Simulation summary

Calculations on SbTe in Fm3̄m (keeping the BiTe lattice) with revTPSS (remark: doubtful) yield a DOS near E_F (about ±0.2 eV) of 0.826 states/eV per atom and a ⟨v_F⟩ of 11.51 10⁵ m/s.
Calculations on AlCuTe₂ in P3m1 (under 2 GPa pressure) with B3LYP yield a computed lowest direct band-gap energy E_dir of 0.180 eV. Experiment gives AlCuTe2 (I-42d) at ambient pressure a band gap of 2.06 eV.
With DFT (PBEsol), we obtain for AlN₂Y in I4₁/amd (keeping the YScN₂ lattice) a ⟨d_NN⟩ of 2.168 angstrom and an average of the 6 shortest interatomic distances from the Al site of 2.272 angstrom.
Calculations on B1-MoN in Fm-3m with DFT (PBEsol) yield a volume of 9.9 Å³ per atom. Measurements on MoN (P63mc) find a volume of 10.01 Å³/atom (diffraction).
Calculations on MnOTe in Imm2 (-1% biaxial strain in the (001) plane) with MACE-MPA-0 (machine-learned potential) yield a volume of 24.0 Å³ per atom.
Calculations on LaO₃Sc in I4/mcm with MACE-MPA-0 (machine-learned potential) yield a formation energy of -3.64 eV/atom.
Calculations on ordered ZnTe₀.₇₅S₀.₂₅ in Cc (P1 ordered phase, 42% dissimilar pairs) with LAK (remark: doubtful: it includes the strain energy of another functional's geometry) yield a formation energy of -0.65 eV/atom.
Calculations on Se₂Zr in P3̄m1 (-1.5% strain applied along the [112̄0] axis) with DFT-LDA yield a total energy per atom referenced to zero strain of 1.968 meV/atom and a uniaxial stress σ (positive in tension) of -1.741 GPa.
Calculations on cubic perovskite AlLaO₃ (+2% strain applied along the [001] axis) with GW (G0W0@PBE) yield a computed lowest direct band-gap energy E_dir of 4.707 eV. In experiments on unstrained AlLaO3 (R-3c), the band gap is 5.6 eV (single crystal, optical measurement).
Calculations on HfZrCrN3 in P3m1 with DFT (PBEsol) yield a DOS near E_F (about ±0.4 eV) of 0.307 states/eV per atom and a maximum local spin moment of 1.956 μB.
With DFT (PBE), we obtain for MgZn2S2Se in P3m1 a lowest ω_opt(Γ) (< 0 if imaginary) of 56.56 cm⁻¹.
With MACE-MPA-0 (machine-learned potential), we obtain for ordered TiGa₀.₅Al₀.₅ in P4/mmm a volume of 15.9 Å³ per atom.